First-principles data

Rb2NaGdF6 in Fm-3m, No. 225; GGA-PBE; maximum local magnetic moment: 6.78 μB; saturation magnetisation μ_0M_s: 0.43 T; magnetic energy difference ΔE = E_other − EFM (lowest-energy other order): 0.0 meV per magnetic atom
MgZn2MnTe4 in I-42m, No. 121; r2SCAN+rVV10; maximum local magnetic moment: 4.37 μB; saturation magnetisation μ_0M_s: 0.00 T; magnetic energy difference ΔE = E_other − EFM (lowest-energy other order): -6 meV per magnetic atom
CsTlV2F6 in P-6m2, No. 187; r2SCAN+U; maximum local magnetic moment: 2.21 μB; saturation magnetisation μ_0M_s: 0.00 T; magnetic energy difference ΔE = E_other − EFM (lowest-energy other order): -116 meV per magnetic atom
TlFeSe2 in F222, No. 22; r2SCAN meta-GGA; maximum local magnetic moment: 3.37 μB; saturation magnetisation μ_0M_s: 0.00 T; magnetic energy difference ΔE = E_other − EFM (lowest-energy other order): -417 meV per magnetic atom; vs measured: TlFeSe2 (C2/m): ordered moment = 2.1 μB (for Fe, moment perpendicular to chain)
Mn3Al2B3O12 in Ia-3d, No. 230; r2SCAN+U (remark: the magnetic order is undecided); maximum local magnetic moment: 3.72 μB; saturation magnetisation μ_0M_s: 0.85 T
Cu3ZnAsO8 in R3m, No. 160; r2SCAN meta-GGA; maximum local magnetic moment: 0.97 μB; saturation magnetisation μ_0M_s: 0.00 T; magnetic energy difference ΔE = E_other − EFM (lowest-energy other order): -23 meV per magnetic atom
LiMg2Co5Ge2 in R-3m, No. 166; r2SCAN meta-GGA; maximum local magnetic moment: 1.17 μB; saturation magnetisation μ_0M_s: 0.00 T; unsigned degree of spin polarisation at EF: 0.0 %
Eu2TeBr2 in P-3m1, No. 164; r2SCAN+rVV10; maximum local magnetic moment: 6.88 μB; saturation magnetisation μ_0M_s: 0.95 T; magnetic energy difference ΔE = E_other − EFM (lowest-energy other order): 1 meV per magnetic atom
LaCo2 in P6/mmm, No. 191; r2SCAN meta-GGA; maximum local magnetic moment: 1.71 μB; saturation magnetisation μ_0M_s: 0.00 T; unsigned degree of spin polarisation at EF: 0.0 %; magnetic energy difference ΔE = E_other − EFM (lowest-energy other order): -58 meV per magnetic atom
Ce2Pt in Pnma, No. 62; r2SCAN meta-GGA; maximum local magnetic moment: 1.04 μB; saturation magnetisation μ_0M_s: 0.34 T; unsigned degree of spin polarisation at EF: 26 %; magnetic energy difference ΔE = E_other − EFM (lowest-energy other order): 2 meV per magnetic atom
MnNi2Pt in P4/mmm, No. 123; r2SCAN meta-GGA; maximum local magnetic moment: 3.73 μB; saturation magnetisation μ_0M_s: 1.26 T; unsigned degree of spin polarisation at EF: 16 %; magnetic energy difference ΔE = E_other − EFM (lowest-energy other order): 95.6 meV per magnetic atom
Ti3Fe2Sb2 in R3m, No. 160; r2SCAN meta-GGA; maximum local magnetic moment: 1.36 μB; saturation magnetisation μ_0M_s: 0.21 T; unsigned degree of spin polarisation at EF: 100 %
LaCu3Fe4O12 in Im-3; r2SCAN+U; maximum local magnetic moment: 3.92 μB; saturation magnetisation μ_0M_s: 0.00 T; magnetic energy difference ΔE = E_other − EFM (lowest-energy other order): -187 meV per magnetic atom; vs measured: ordered moment = 4.03 μB (for Fe, 50 K, neutron powder diffraction)
NaCr4VS8 in Cm, No. 8; r2SCAN meta-GGA; maximum local magnetic moment: 2.72 μB; saturation magnetisation μ_0M_s: 0.00 T; magnetic energy difference ΔE = E_other − EFM (lowest-energy other order): -17.2 meV per magnetic atom
Ta2VO6 in Pnnm, No. 58; r2SCAN meta-GGA; maximum local magnetic moment: 2.03 μB; saturation magnetisation μ_0M_s: 0.00 T; magnetic energy difference ΔE = E_other − EFM (lowest-energy other order): -35 meV per magnetic atom
LaMn2Ni3 in P6/mmm, No. 191; r2SCAN meta-GGA; maximum local magnetic moment: 3.68 μB; saturation magnetisation μ_0M_s: 1.06 T; unsigned degree of spin polarisation at EF: 38 %; magnetic energy difference ΔE = E_other − EFM (lowest-energy other order): 16 meV per magnetic atom
KCrIBr2 in P4/mbm, No. 127; r2SCAN+rVV10; maximum local magnetic moment: 3.64 μB; saturation magnetisation μ_0M_s: 0.31 T; unsigned degree of spin polarisation at EF: 100 %; magnetic energy difference ΔE = E_other − EFM (lowest-energy other order): 60 meV per magnetic atom
KCuNiF6 in P4/nmm; r2SCAN meta-GGA (remark: the magnetic order is undecided); maximum local magnetic moment: 1.38 μB; saturation magnetisation μ_0M_s: 0.00 T; unsigned degree of spin polarisation at EF: 0.0 %
Eu2FeN2H2 in I4/mmm, No. 139; r2SCAN meta-GGA; maximum local magnetic moment: 6.41 μB; saturation magnetisation μ_0M_s: 2.27 T; unsigned degree of spin polarisation at EF: 89 %; magnetic energy difference ΔE = E_other − EFM (lowest-energy other order): 14 meV per magnetic atom
LiAgMnBr4 in P2/m, No. 10; r2SCAN+U+rVV10; maximum local magnetic moment: 4.57 μB; saturation magnetisation μ_0M_s: 0.00 T; magnetic energy difference ΔE = E_other − EFM (lowest-energy other order): -1 meV per magnetic atom
Y7CoI12 in R-3, No. 148; r2SCAN+U+rVV10 (remark: the magnetic order is undecided); maximum local magnetic moment: 1.39 μB; saturation magnetisation μ_0M_s: 0.00 T; magnetic energy difference ΔE = E_other − EFM (lowest-energy other order): 0.0 meV per magnetic atom
Na2NiPdF6 in I4/m, No. 87; GGA-PBE; maximum local magnetic moment: 1.43 μB; saturation magnetisation μ_0M_s: 0.00 T
NpCoB4 in Cmmm; r2SCAN meta-GGA; maximum local magnetic moment: 2.89 μB; saturation magnetisation μ_0M_s: 0.00 T; unsigned degree of spin polarisation at EF: 0.0 %; magnetic energy difference ΔE = E_other − EFM (lowest-energy other order): -40 meV per magnetic atom
Li4Sc2MgB2 in P-6m2, No. 187; r2SCAN meta-GGA; maximum local magnetic moment: 0.11 μB; saturation magnetisation μ_0M_s: 0.04 T; unsigned degree of spin polarisation at EF: 7 %; magnetic energy difference ΔE = E_other − EFM (lowest-energy other order): 4 meV per magnetic atom